NbRu (P6̄m2, hexagonal) by DFT (PBEsol) -> atomic volume 15.3 Å³ per atom; vs experimental value: NbRu (P4/mmm): volume = 15.88 Å³/atom (diffraction)
stannite-type CuZn₂InSe₄ by PET-OMat-S (machine-learned potential) -> atomic volume 24.5 Å³ per atom
Be₂MgZn₂O₅ (Cm, monoclinic), (001) plane strained biaxially by +1.5% by DFT (PBEsol) -> atomic volume 9.7 Å³ per atom
BiNbTe₄ (P2₁/m, monoclinic), under an applied pressure of 2 GPa by PBE+D3(BJ) -> atomic volume 27.1 Å³ per atom
Al3Si6N11 (P4bm) by DFT (PBEsol) -> hole effective mass (harmonic mean over directions) 1.242 m_e
In3PAs2 (P3m1) by DFT (PBEsol) -> formation enthalpy -0.19 eV atom⁻¹
Y2Sc4InN7 (R3m), +3% biaxial strain in the (11-20) plane, other dimensions held by DFT (PBE) -> calculated bandgap 0.33 eV
InGa₃Sb₄ (R3m, rhombohedral) by DFT (PBE) -> lowest zone-center optical phonon frequency (negative if imaginary) 30.65 cm^-1
Cd₃Be₃S₅Se (P3m1, trigonal), uniaxial [0001] strain of +1% by DFT (PBEsol) -> electron effective mass m* 0.22 m_e
Zr₃TiN₄ (Imma, orthorhombic) by DFT (LDA) (remark: doubtful: it includes the strain energy of another functional's geometry) -> energy per atom referenced to the P4/mmm atomic arrangement -0.318 meV per atom
In₄GaAl₂P₇ (R3m, rhombohedral) by DFT (PBE) (remark: doubtful: it includes the strain energy of another functional's geometry) -> formation enthalpy -0.33 eV atom⁻¹
GaScAl2N4 (R-3m) by PET-OMat-S (machine-learned potential) (remark: without LO-TO splitting) -> ω_max(Γ) 735 cm^-1
MnPd (R3̄m, rhombohedral) by DFT (PBE) (remark: not the ground state) -> average DOS within approximately ±0.2 eV of the Fermi level 0.727 states/eV per atom, ⟨v_F⟩ 4.780 10⁵ m/s, degree of spin polarisation around E_F -53.23 %, largest local spin magnetic moment μ_spin 3.666 μB; vs experimental value: MnPd (CuAuI type, P4/mmm): ordered moment = 4.4 μB (for Mn, 298 K, neutron diffraction)
MgO (Fm-3m), +3% biaxial strain in the (001) plane by DFT (r2SCAN) -> atomic volume 9.6 Å³ per atom; vs experimental value: unstrained MgO (Fm-3m): volume = 9.35 Å³/atom (300 K, diffraction)
ReSSe (P3̄m1, trigonal) by optB88-vdW -> elastic stiffness coefficient c33 65.28 GPa, elastic stiffness coefficient c44 15.41 GPa, Poisson's ratio (Voigt–Reuss–Hill average) 0.308
Mo₄Se₇S, 2D sheet by DFT (r2SCAN) (remark: doubtful) -> CBM depth below vacuum 4.01 eV
GaNiO₃ (R3̄, rhombohedral) by DFT (PBE) (remark: not the ground state) -> average DOS within approximately ±0.2 eV of the Fermi level 0.717 states/eV per atom, largest local spin magnetic moment μ_spin 0.808 μB
ZrSe (P6₃/mmc, hexagonal) by revPBE -> average DOS within approximately ±0.2 eV of the Fermi level 0.375 states/eV per atom, ⟨v_F⟩ 4.159 10⁵ m/s
Cd₃Hg₂Se₅ (I4̄m2, tetragonal), (110) in-plane biaxial strain of -3.6%, no out-of-plane cell relaxation by DFT (PBEsol) -> strain-induced change in total energy 28.51 meV per atom, avg. in-plane stress (+ = tension) -4.631 GPa
Cd₃HgZn₂S₆ (P3m1, trigonal) by DFT (PBE) -> atomic volume 24.2 Å³ per atom
Rb₃NbO₈ (I4̄2m, tetragonal), (100) plane strained biaxially by -1.5% by revTPSS (remark: doubtful) -> hole effective mass (harmonic mean over directions) 4.256 m_e
BaPbZr₂O₆ (Pmm2, orthorhombic), uniaxial [001] strain of +1.5% by rVV10 -> strain-induced change in total energy 1.574 meV per atom, longitudinal stress in uniaxial tension (+) or compression (−) 2.214 GPa
TaCo₇ (P4/mmm, tetragonal) by PET-OMat-S (machine-learned potential) (remark: without LO-TO splitting) -> ω_max(Γ) 246 cm^-1
WMo₂ReS₈, 2D sheet, biaxially strained in plane by +1.2% by DFT (PBE) -> calculated bandgap 0.00 eV